| formula | symmetry | measured | method | volume per atom [Å3/atom] |
|---|---|---|---|---|
| Pb$_{3}$BiV$_{3}$O$_{12}$ | Cc, #9 | - | optB86b-vdW | 16.4 |
| Tl3AsS4 | Pnma | volume = 27.39 Å³/atom (diffraction) | PBE | 30.3 |